Computed values

We ran HSE06@PBE on tetragonal GaN5O14 (No. 82) (at 3 GPa) and found that its computed E_gap is 4.2 eV.
When monoclinic Mo4SSeTe6 (No. 6) (+1% uniaxial strain along [010], other dimensions held) is calculated with GLLB-SC, the computed E_gap is 0.5 eV.
When YSc2InN4 (P4mm) (at 7.5 GPa) is calculated with mBJ, the computed E_gap is 1.4 eV.
We ran PBE+D3(BJ) on monoclinic Bi2Sb2S3Te3 (No. 8) (+1.5% uniaxial strain along [010], other dimensions held) (remark: doubtful: the gap is so narrow that the bands may be crossed or inverted) and found that its computed E_gap is 0.1 eV.
Experimentally, MgO (Fm-3m) at ambient pressure has a band gap of 7.8 eV. When rock-salt MgO (at 6 GPa) is calculated with r2SCAN meta-GGA, the computed E_gap is 6.1 eV.
When Na2SnPbI6 (P4/mmm) (at 1.5 GPa) is calculated with DFT (PBEsol), the computed E_gap is 0.2 eV.
We ran PW91 on tetragonal BaSrZr2O6 (No. 123) (P4/mmm order with 33% unlike pairs) (remark: doubtful: the cells may differ in a second way, such as a distortion that only some of them made, so their differences needn't come from the stated change) and found that its computed E_gap is 3.1 eV.
In experiments on PdMn (P4/mmm) at ambient pressure, the band gap is 0 eV (metallic, no gap). When cubic PdMn (No. 221) (at 10 GPa) is calculated with DFT (PBE), the computed E_gap is 0.0 eV.
When tetragonal Cs2ClBr (No. 99) is calculated with DFT (PBE), the computed E_gap is 4.4 eV.
We ran DFT (PBE) on L1₂-ordered AgPt3 (-4.5% uniaxial strain along [001], other dimensions held) and found that its computed E_gap is 0.0 eV.
When orthorhombic InCuO (No. 67) is calculated with revTPSS, the computed E_gap is 0.0 eV.
We ran r²SCAN+rVV10 on orthorhombic SrCaZr2O6 (No. 65) and found that its computed E_gap is 3.8 eV.
When tetragonal Ba2CaWS6 (No. 87) is calculated with HSE06@PBE, the computed E_gap is 1.2 eV.
When Cu2InAlO4 (P-3m1) is calculated with HSE06 hybrid DFT, the computed E_gap is 1.5 eV.
When tetragonal Mg2SnSiN4 (No. 82) (+3% biaxial strain in the (001) plane) is calculated with HSE06@PBE, the computed E_gap is 3.2 eV.
We ran HSE06@PBE on a 2D sheet of BiSb3Se2Te4 (+1% uniaxial strain along a shortest lattice vector, other dimensions held) (remark: doubtful: the step to a band edge, which was taken from another method's bands, may not hold here) and found that its computed E_gap is 1.1 eV.